tetragonal Ru2YSi2 (I4/mmm, no. 139); r2SCAN meta-GGA (remark: without LO-TO splitting); highest Γ-point phonon frequency 401 cm⁻¹
AlInN2 (P-4m2); DFT (PBE) (remark: without LO-TO splitting); highest Γ-point phonon frequency 613 cm⁻¹
RuB2 (Pmmn), -1% uniaxial strain along [001]; MACE-MPA-0 (machine-learned potential) (remark: without LO-TO splitting); highest Γ-point phonon frequency 677 cm⁻¹
tetragonal CdTl2GeTe4 (I-42m, no. 121), -1% uniaxial strain along [001]; DFT (PBEsol) (remark: without LO-TO splitting); highest Γ-point phonon frequency 213 cm⁻¹
rhombohedral TiFe2SrO6 (R3, no. 146); MACE-MPA-0 (machine-learned potential) (remark: without LO-TO splitting); highest Γ-point phonon frequency 630 cm⁻¹
rutile-type silicon(IV) oxide, +3% uniaxial strain along [110]; DFT (PBEsol) (remark: without LO-TO splitting); highest Γ-point phonon frequency 901 cm⁻¹ [lab value: unstrained SiO2 (rutile (stishovite), P42/mnm): highest zone-centre phonon = 967 cm⁻¹ (Raman scattering)]
GeSiO4 (Cmmm), on the lattice of SnSiO4; SevenNet-l3i5 (machine-learned potential) (remark: without LO-TO splitting); highest Γ-point phonon frequency 707 cm⁻¹
trigonal ordered Ge0.75Si0.25 (P-3m1, no. 164), +2% biaxial strain in the (11-20) plane; DFT-LDA (remark: without LO-TO splitting); highest Γ-point phonon frequency 389 cm⁻¹